DFT results

* Ti4PdPt3Sn4 in P-43m, +4.5% shear strain between [110] and [001]: SCAN harmonic average of the effective mass of holes over crystal directions 0.735 m0
* Bi5SbSe6 in P3m1: r2SCAN+rVV10 (remark: doubtful: it includes the strain energy of another functional's geometry) formation enthalpy -0.3 eV/atom
* Fe$_5$Co$_3$ in Cmmm, No. 65, +1.5% isotropic strain within the (001) plane: GGA-PBE electronic density of states near the Fermi level (within about 0.2 eV) 0.714 states/eV per atom, spin polarization ratio near the Fermi energy -52.94 %, largest single-site spin moment (m$_{max}$) 2.650 μB, elastic strain energy 5.014 meV per atom, avg. in-plane stress (+ = tension) 4.768 GPa
* Sc$_4$ZnPb in P$\bar{6}$m2, No. 187: GGA-PBE mean atomic volume 23 Å3/atom
* cadmium metastannate (CdSnO$_3$) in C2/m, No. 12, -2.4% isotropic strain within the (001) plane: GGA-PBEsol largest O–ligand distance in the first coordination shell 2.224 Å, lattice strain perpendicular to the (001) planes 3.506 %
* B$_2$AlSb$_3$ in P3m1, No. 156: SCAN (remark: doubtful: it includes the strain energy of another functional's geometry) formation enthalpy 0.4 eV/atom
* delta-titanium hydride in Fm$\bar{3}$m, No. 225, uniaxial [111] strain of -2.4%: PET-MAD-S 1.6 (machine-learned potential) (remark: without LO-TO splitting) ω$_{max}$(Γ) 1361 cm^-1
* W$_4$SSe$_7$ in P3m1, No. 156, uniaxial [11$\bar{2}$0] strain of -3%: GFN1-xTB (tight binding) mean atomic volume 18 Å3/atom
* VSnSe$_4$, nanosheet, uniaxial strain ε$_{yy}$ = +1%, y in-plane and ⊥ shortest lattice vector: GGA-PBEsol (remark: doubtful) total magnetic moment per atom 0.1 Bohr magnetons per atom
* Cd$_4$SSe$_2$Te in P3m1, No. 156, +0.5% isotropic strain within the (0001) plane: Stillinger-Weber (force field) mean atomic volume 29 Å3/atom
* Na$_2$H$_2$SbI in Pm, No. 6: MACE-MPA-0 (machine-learned potential) (remark: doubtful: it relaxed to a cell whose proportions differ from the given one's by over 8%) formation enthalpy -0.4 eV/atom
* YGa$_2$ in P6/mmm, No. 191, uniaxial [0001] strain of -1.5%: MACE-MPA-0 (machine-learned potential) elastic strain energy 0.801 meV per atom, σ (uniaxial, tension positive) -0.773 GPa
* CeRuPO in P4/nmm, No. 129, at 5 GPa: GGA-PBEsol (remark: doubtful: the average over energy may be far from the value at the Fermi level itself, and can even change the other way) electronic density of states near the Fermi level (within about 0.2 eV) 1.136 states/eV per atom, spin polarization ratio near the Fermi energy 44.13 %
* cubic chromium nitride: CHGNet 0.3.0 (machine-learned potential) (remark: not the ground state) mean atomic volume 9 Å3/atom; vs experiment: volume = 8.92 Å³/atom (diffraction)
* CaBi$_2$SnO$_6$ in R$\bar{3}$, No. 148, -0.75% isotropic strain within the (0001) plane: GGA-PBE (remark: doubtful) harmonic average of the effective mass of holes over crystal directions 4.826 m0
* Sc$_3$V$_3$Tl$_2$C$_2$ in P$\bar{4}$m2, No. 115, +1% isotropic strain within the (110) plane: GGA-PBE a-axis length 4.353 Å, c-axis lattice parameter 8.658 Å, crystallographic density D$_x$ 7.293 g/cm3, mean nearest-neighbour distance 2.318 Å, shortest bond length from Sc to its first coordination sphere 2.177 Å, largest Sc–ligand distance in the first coordination shell 2.274 Å
* MgZnGe$_2$O$_6$ in R3, No. 146: rigid-ion Morse (force field) second-order elastic constant C$_{44}$ 60.00 GPa, Hill-averaged Poisson ratio 0.295, isotropic aggregate V$_P$ 7.433 km s⁻¹, shear sound speed (polycrystalline) 4.005 km s⁻¹, Debye temperature (elastic) 621.5 K
* platinum monoboride (PtB) in P6$_3$/mmc, No. 194: LDA+SOC electronic density of states near the Fermi level (within about 0.2 eV) 0.347 states/eV per atom, average electron speed at the Fermi level 5.568 10⁵ m/s
* Pb$_2$TiRuO$_6$ in I4/m, No. 87: SevenNet-0 (machine-learned potential) minimum optical phonon frequency ω$_{min}$ at the Γ point (imaginary modes negative) -64.44 cm^-1
* W$_2$Mo$_2$SSe$_7$ in Pm, No. 6, +4.5% isotropic strain within the (001) plane: r2SCAN+D3(BJ) electron band mass 0.52 m0
* zinc-blende copper(I) fluoride: r²SCAN formation enthalpy -1.0 eV/atom
* spinel MgTi$_2$O$_4$, -2.4% isotropic strain within the (001) plane: PBE+D2 mean atomic volume 11 Å3/atom
* GeBi2Se2Te2, sheet: LDA (remark: doubtful) E$_{vac}$ − E$_{CBM}$ 4.2 eV
* indium monosulfide (InS) in C2/m, No. 12, +1% isotropic strain within the (001) plane: PBE+D3(BJ) largest In–ligand distance in the first coordination shell 2.794 Å, lattice strain perpendicular to the (001) planes -2.021 %
* cesium (Cs) in Im$\bar{3}$m, No. 229, -2.4% strain along the [001] axis, no transverse cell relaxation: vdW-DF2 electronic density of states near the Fermi level (within about 0.2 eV) 0.982 states/eV per atom, average electron speed at the Fermi level 6.326 10⁵ m/s
* SnSi3 in Fmm2: GGA-PBE bulk modulus 64 GPa
* Fe$_3$Zn in Fm$\bar{3}$m, No. 225, at 5 GPa: r²SCAN total magnetic moment per atom 1.9 Bohr magnetons per atom
* NbVW$_2$ in P2/m, No. 10, P2/m chemical order, 50% hetero-pairs: r²SCAN electronic density of states near the Fermi level (within about 0.4 eV) 0.767 states/eV per atom
* GaAlO$_3$ in R3m, No. 160, uniaxial [1$\bar{1}$00] strain of -1%: HSE06@PBE theoretical electronic band gap 3.7 eV; vs experiment: GaAlO3 (alloy, R-3c): band gap = 6.45 eV (film, XPS energy-loss onset)
* HgZn$_3$S$_2$Se$_2$ in Amm2, No. 38, -1% isotropic strain within the (010) plane: WC mean atomic volume 23 Å3/atom
* Ba$_2$SnTiO$_6$ in P4mm, No. 99: GW (G0W0@PBE) theoretical direct gap E$_g$,dir 4.230 eV
* A15 Ti$_3$Ir, uniaxial [111] strain of -2.4%: GGA-PBE minimum optical phonon frequency ω$_{min}$ at the Γ point (imaginary modes negative) 116.7 cm^-1